Li2InAsS4 in I-42m was studied in GGA-PBEsol (remark: doubtful: two programs disagree under PBEsol), where its orientationally averaged electronic relative permittivity εr,∞ equals 12.09.
MgNiSb in F-43m (fixed InNiSb cell) was studied in GGA-PBEsol, where its near-Fermi-level density of states (DOS, window half-width ≈ 0.2 eV) equals 0.532 states/eV per atom, its mean magnitude of the group velocity on the Fermi surface equals 6.275 10⁵ m/s, its maximum site-projected spin moment equals 0.000 μB, its direction-averaged ωp equals 5.509 eV and its orientation-averaged ρλ product equals 10.95 10⁻¹⁶ Ω m².
chalcopyrite CdSnP2 (shear strain of +3% between the [110] and [001] directions) was studied in MACE-MPA-0 (machine-learned potential), where its E(ε) − E(0) equals 2.022 meV per atom and its τ equals 0.824 GPa.
Sr2Ni2OSe2F2 in I4/mmm (12 GPa) was studied in r²SCAN, where its average volume per atom equals 14.1 Å^3/atom.
Within PET-OMat-S (machine-learned potential), layered LiMoO2 in R-3m (6 GPa) is found to have an average volume per atom of 9.1 Å^3/atom.
corundum-type V2O3 was studied in r2SCAN+D3(BJ)-ATM, where its average volume per atom equals 9.9 Å^3/atom. In the lab, V2O3 (R-3c) shows a volume of 9.91 Å³/atom (diffraction).
2H-ZnS (biaxially strained by +1% in the (10-10) plane) was studied in GGA-PBEsol, where its lowest optical-branch frequency at the BZ center (negative for an imaginary mode) equals 71.49 1/cm, its direction-averaged lattice contribution to the thermal conductivity at 300 K equals 38.36 W m⁻¹ K⁻¹, its κL (⊥ c, 300 K) equals 37.61 W m⁻¹ K⁻¹, its lattice thermal conductivity parallel to c (300 K) equals 39.86 W m⁻¹ K⁻¹ and its lattice thermal conductivity (κxx + κyy + κzz)/3 at 300 K with one isotope per element equals 42.81 W m⁻¹ K⁻¹. In experiments on unstrained ZnS (phase not stated), the thermal conductivity is 0.27 W/(cm K) (300 K, pulse method) and the thermal conductivity is 0.26 W/(cm K) (300 K). In experiments on unstrained ZnS (wurtzite, P63mc), the thermal conductivity is 27 W/(m K) (in the basal plane).
Ag5In in P-62m was studied in PET-OMAD-S (machine-learned potential), where its bulk modulus B equals 106 GPa.
Within GGA-PBEsol, Ga2SiS in I-42d (under uniaxial strain of +1% in the [100] direction) is found to have an E(ε) − E(0) of 0.422 meV per atom and a uniaxial stress σ (positive in tension) of 0.642 GPa.
Cr2Ru5Ir in I4/mmm was studied in PBEsol+DMFT (remark: not the ground state), where its largest long-lived d-shell local moment in the paramagnetic state equals 0.581 μB, its highest instantaneous on-site magnetic moment of the d electrons equals 2.154 μB and its quasiparticle mass renormalization equals 1.356.
Within r²SCAN, CuCd2GaO4 in I-42m is found to have an average volume per atom of 13.9 Å^3/atom.
HfPtCu2 in P4/mmm was studied in DFT-LDA, where its formation energy per atom equals -0.32 eV per atom.